Simulation summary

When Hf2N2Se (P-3m1) is calculated with HSE06, the calculated band gap E$_g$ is 1.43 eV.

We ran B1WC on TaNiGa (F-43m, #216) ((001)-plane biaxial strain: +2%, cell clamped out of plane) and found that its calculated band gap E$_g$ is 0.66 eV.

We ran PBEsol0 on CdHgZnSe$_3$ (Pmm2, #25) and found that its calculated band gap E$_g$ is 1.48 eV.

We ran TPSS on ZrMoSe3Te (P3m1) (+1% biaxial strain in the (0001) plane, other dimensions held) and found that its calculated band gap E$_g$ is 0.00 eV.

We ran HISS on Ge$_7$Si$_5$C$_2$ (R3m, #160) and found that its calculated band gap E$_g$ is 0.00 eV.

When TaMo$_4$ (I4/m, #87) is calculated with HSEsol, the calculated band gap E$_g$ is 0.00 eV.

When TiTaMoRu$_3$ (P3m1, #156) is calculated with r²SCAN, the calculated band gap E$_g$ is 0.00 eV.

We ran HSE06 on wurtzite InN (P63mc) and found that its calculated band gap E$_g$ is 0.69 eV. In experiments on InN (P63mc), the band gap is 0.69 eV (wurtzite, 298 K).

We ran HSE06 on Sr$_2$HgO$_2$Cl$_2$ (C2/m, #12) and found that its calculated band gap E$_g$ is 4.97 eV.

When antimony trioxide (Sb$_2$O$_3$) (P2$_1$/c, #14) ((010)-plane biaxial strain: -3.6%, cell clamped out of plane) is calculated with GW (G₀W₀@HSE06), the calculated band gap E$_g$ is 3.47 eV. Experiment gives unstrained Sb2O3 (Fd-3m) an optical gap of 4.0 eV (roughly, for indirect transitions, at an unstated temperature, by optical measurements).

We ran HSEsol on V$_2$TeSe$_3$ (P-3m1, #164) and found that its calculated band gap E$_g$ is 0.00 eV.

When LaTiPt$_2$Zn (I-4m2, #119) ((100)-plane biaxial strain: +2.25%, cell clamped out of plane) is calculated with HSE06, the calculated band gap E$_g$ is 0.00 eV.

We ran DD-RSH-CAM on BaSrZr2O6 (R3) and found that its calculated band gap E$_g$ is 7.56 eV.

When Sc$_2$InAl$_2$N$_5$ (C2/m, #12) is calculated with evGW@r²SCAN, the calculated band gap E$_g$ is 3.53 eV.

We ran HSE06 on Ag$_2$CuGeS$_4$ (I-4, #82) and found that its calculated band gap E$_g$ is 0.00 eV.

We ran HSE06 on Al4NP2As (Amm2) and found that its calculated band gap E$_g$ is 0.00 eV.

When Fr$_2$NbSeI$_5$ (I4mm, #107) (cell parameters taken from Fr$_2$NbSeBr$_5$) is calculated with HSE06, the calculated band gap E$_g$ is 1.24 eV.

We ran B1WC on Zn$_2$SO (P-4m2, #115) and found that its calculated band gap E$_g$ is 1.64 eV. In experiments on ZnO0.5S0.5 (alloy), the band gap is 2.6 eV (film).

We ran optB88-vdW on Cu$_2$InAlTe$_4$ (I-4, #82) and found that its calculated band gap E$_g$ is 0.41 eV.

We ran GW (G₀W₀@r²SCAN) on SiGe (Imm2, #44) (under biaxial strain of -0.8% in the (001) plane) and found that its calculated band gap E$_g$ is 0.60 eV. Measurements on Si0.5Ge0.5 (alloy, amorphous) find an optical gap of 1.43 eV (film, hydrogenated a-Si,Ge:H, about 50 at.% Ge, magnetron sputtered, Tauc plot).

We ran HSE12s on Hf$_2$AuC (R3m, #160) (cell parameters taken from Nb$_2$AuC) and found that its calculated band gap E$_g$ is 0.00 eV.

When CeNiAs (P6$_3$/mmc, #194) is calculated with HSE06, the calculated band gap E$_g$ is 0.00 eV.

When chalcopyrite silver aluminum sulfide is calculated with AM05, the calculated band gap E$_g$ is 2.18 eV. In the lab, AgAlS2 (I-42d) shows a band gap of 3.13 eV (chalcopyrite).

When CsRb$_2$Au$_3$Bi$_2$ (R-3m, #166) is calculated with HISS+SOC, the calculated band gap E$_g$ is 1.37 eV.